Simulation summary

Compound, Space group, observed, Method, Mean atomic volume [Å^3/atom]
LiAg3TiTe4, P-43m, -, r2SCAN+rVV10, 29.0
GdMgPt, P-62m, volume 21.44 Å³/atom (diffraction), PBE, 21.9
chromia, "Fddd, No. 70", "Cr2O3 (R-3c): volume 9.64 Å³/atom (298 K, diffraction)", r2SCAN+U, 10.4
niobium dioxide, "P4_2/mnm, No. 136", NbO2 (I41/a): volume 11.69 Å³/atom (diffraction), r2SCAN, 11.8